{"formula": "buetschliite (CaK2C2O6)", "case": "Sr_K, with 25% strontium", "xc": "mBJ", "net spin magnetization integrated over the cell [μB]": 1, "largest local magnetic moment (spin contribution) [μB]": 0.210}
{"formula": "Sn3CGe2", "sg": "P3m1", "case": "(11-20) surface, 4.1 Å film", "xc": "PET-MAD-S 1.6 (machine-learned potential)", "E_surf [J/m^2]": 0.55}
{"formula": "WSeS", "sg": "No. 156", "xc": "rev-vdW-DF2", "calculated largest E_g near the Fermi energy [eV]": 0.762, "calculated energy gap between occupied and unoccupied states [eV]": 0.762, "observed": "WSeS (R3m): optical gap 1.77 eV (film, 1 layer, 295 K, micro-photoluminescence peak)"}
{"formula": "Ga2AlTiO6", "sg": "No. 146", "xc": "DFT (PBEsol)", "net spin moment [μB per atom]": 0.10}
{"formula": "ordered GeS0.5Se0.5", "case": "Se_Ge^{×} (next to 2 S and 1 Se) in a sheet, supercell size: 32 atoms", "xc": "HSEsol", "E_vac − E_VBM [eV]": 4.59}
{"formula": "AlIr", "case": "(110) surface slab, thickness ≈ 11 Å, W substituted for the outermost Al", "xc": "DFT (PBE)", "E_vac − E_F [eV]": 4.89}
{"formula": "Li", "sg": "No. 229", "case": "C_i^{×}, supercell size: 54 atoms", "xc": "DFT (PBE)", "average DOS within approximately ±0.4 eV of the Fermi level [states/eV per atom]": 0.467}
{"formula": "monoclinic KO3Cl", "sg": "P21/m", "case": "(010) surface, 16.8 Å film", "xc": "HSE06@PBE", "electron affinity (EA) [eV]": 0.86}